compound, space group, system, functional, result, lab value
Ni6Pt5, P1, -, r2SCAN, modulus of elasticity in shear 87 GPa; elastic modulus (E) 229 GPa, -
O7 Ti2 Zn3, "Cmc2_1, no. 36", -, r2SCAN, magnetic moment 0.0 μB/atom, -
Ag2 Al1 B1 Se4(103) surface, "I-4, no. 82", -, r2SCAN, γ_surf 0.4 J/m2, -
Nb3W, Fm-3m, (331) surface, r2SCAN, γ_surf 2.7 J/m2, -
N8 Sc3 Ti5, "R-3m, no. 166", -, r2SCAN, magnetic moment 0.0 μB/atom, -
Rh2FeSn, I4/mmm, -, r2SCAN, volume 15 Å³/atom, -
Cu2 Dy1 Ge2, "I4/mmm, no. 139", -, r2SCAN, volume 17 Å³/atom, -
Fe3 Ga2 Si4, "Cmcm, no. 63", -, r2SCAN, magnetic moment 0.0 μB/atom, -
In2 Ir1 Nd1, "Cmcm, no. 63", -, r²SCAN+rVV10, volumetric mass density 10.47 g/cm3; E_compound − E_competing phases -12 meV atom⁻¹; density of states at the Fermi level 0.61 per eV per atom, -
Ag2 Ge1 Hg1 S2 Te2, "C2, no. 5", -, r²SCAN+rVV10, volumetric mass density 6.25 g/cm3; E_compound − E_competing phases 60 meV atom⁻¹; cohesive energy 2.95 eV atom⁻¹, -
Ge1 O6 Sr1 Te1, "P312, no. 149", -, a search for surface states (r²SCAN), calculated extent of unoccupied surface states into the band gap 0.06 eV; calculated extension of filled surface states into the gap from the valence band edge 0.29 eV; calculated portion of the bandgap spanned by surface states 0.35 eV, -
Bi4 Se1 Te5, "C2/m, no. 12", -, r²SCAN+rVV10, modulus of elasticity in shear 18 GPa; elastic modulus (E) 45 GPa, -
orthorhombic HgO, -, -, HSE06, calculated E_g 2.4 eV, "band gap 2.19 eV (powder, photoconductivity)"
half-Heusler ScNiBi, -, -, r²SCAN+rVV10, magnetic moment 0.0 μB/atom, -
LiLa2TaO6, P21/c, -, r2SCAN, volume 13 Å³/atom, -
K4P2O7, P63/mmc, -, G0W0@r²SCAN, one-shot GW band gap 7.16 eV, -
Ag1 Cd1 La1 P2, "P3m1, no. 156", -, r2SCAN, bulk modulus B 77 GPa, -
Sc3P2Se, P-3m1, -, r2SCAN, magnetic moment 0.0 μB/atom, -
O48 Os1 Pb15 Zr16, "P1, no. 1", -, r2SCAN, heat of formation -2.7 eV atom⁻¹, -
Si3 V5(100) surface, "I4/mcm, no. 140", -, r2SCAN, workfunction 3.6 eV, -
Ta5Re3, P4/mmm, compare: elements, PBEsol, volume calculated with the PBEsol functional 16.34 Å³/atom; formation energy calculated with the PBEsol functional -0.364 eV atom⁻¹, -
Ca1 Se2 Ti1(10-14) surface, "R-3m, no. 166", slab: large, r2SCAN, energy of hydrogen adsorption with the regularized-restored SCAN (r²SCAN) functional 0.21 eV; energy of nitrogen adsorption with the regularized-restored SCAN (r²SCAN) functional 0.70 eV; E_ads(H) − E_ads(N) (r2SCAN) -0.495 eV, -
Al1 As1 Se1 Zn1(11-20) surface, "R3m, no. 160", -, r²SCAN+rVV10, VBM depth below vacuum 5.8 eV, -
Cu1 O11 V4, "Cm, no. 8", -, r²SCAN+U+rVV10, heat of formation -2.1 eV atom⁻¹, -